{"formula": "SnVN2F2", "sg": "Pm, monoclinic", "xc": "HSE03", "largest spin moment on one atom [μB]": 0.794}
{"formula": "Cr3CoS4Br4", "case": "sheet, +1.2% uniaxial strain along a shortest lattice vector", "xc": "PBE+U", "largest spin moment on one atom [μB]": 3.108}
{"formula": "Na2FeS2O8", "sg": "C2/c, monoclinic", "xc": "PBE+U", "largest spin moment on one atom [μB]": 3.780}
{"formula": "SrMn2As2", "sg": "P-3m1, trigonal", "case": "+1.6% biaxial strain in (0001), no Poisson relaxation", "xc": "BLYP", "largest spin moment on one atom [μB]": 4.014, "lab value": "unstrained SrMn2As2 (trigonal CaAl2Si2-type, P-3m1): ordered moment 3.6 μB (for Mn, neutron diffraction)"}
{"formula": "AgZnCoF6", "sg": "P-31c, trigonal", "xc": "PBE+U", "largest spin moment on one atom [μB]": 2.890}
{"formula": "NaCr2F7", "sg": "C2/c, monoclinic", "xc": "PBE+U", "largest spin moment on one atom [μB]": 2.900}
{"formula": "Na2Cr2SnO6", "sg": "C2/m, monoclinic", "xc": "PBE+U", "largest spin moment on one atom [μB]": 2.980}
{"formula": "Sr2VP2O9", "sg": "Cc, monoclinic", "xc": "DFT (r2SCAN)", "largest spin moment on one atom [μB]": 1.050}
{"formula": "HfMnP", "sg": "Pnma, orthorhombic", "xc": "DFT (PBE)", "largest spin moment on one atom [μB]": 1.950}
{"formula": "Co2Si", "sg": "Fm-3m", "case": "spins ferromagnetic", "xc": "DFT (r2SCAN)", "largest spin moment on one atom [μB]": 0.591}
{"formula": "Cs3NiFeO4", "sg": "Cmcm, orthorhombic", "xc": "DFT (r2SCAN)", "largest spin moment on one atom [μB]": 2.780}
{"formula": "NiPt6Si", "sg": "P4/mmm, tetragonal", "xc": "DFT (PBE)", "remark": "doubtful", "largest spin moment on one atom [μB]": 0.612}
{"formula": "Ag2CrF5", "sg": "C2/c, monoclinic", "xc": "DFT (r2SCAN)", "largest spin moment on one atom [μB]": 2.870}
{"formula": "Mn2HgTe3", "sg": "I-4m2, tetragonal", "xc": "DFT (r2SCAN)", "remark": "not the ground state", "largest spin moment on one atom [μB]": 4.411}
{"formula": "Mg3FeSi2O8", "sg": "Pmc21, orthorhombic", "xc": "SCAN", "largest spin moment on one atom [μB]": 3.660}
{"formula": "Mn3GaN", "sg": "Pm-3m, cubic", "case": "FM state", "xc": "hybrid DFT (HSE06)", "largest spin moment on one atom [μB]": 3.173, "lab value": "Mn3GaN (cubic, Pm-3m): ordered moment 2.34 μB (for Mn, 4.2 K)"}